At the DFT (r2SCAN) level, LiLa2RuO6 (P42/n) shows a largest local moment of 1.53 Bohr magnetons, a saturation magnetisation μ_0M_s of 0.00 T and a lowest energy among non-FM spin configurations, referenced to FM of -26 meV per magnetic atom. In experiments on LiLa2RuO6 (P21/c), the ordered moment is 2.2 μB (powder, for Ru, neutron diffraction).

According to DFT (r2SCAN), CrCuRbF₆ (C2) has a mass density of 3.89 g/cm³, a formation energy with respect to competing phases of 15 meV/atom and an atomisation energy per atom of 4.20 eV atom⁻¹.

At the DFT (r2SCAN) level, V2Be3Si (Cmcm) shows a calculated E_gap of 0.0 eV.

According to r2SCAN+rVV10, Pd₃Rb₂Se₄ (Fmmm) has a volume of 26 Å³/atom.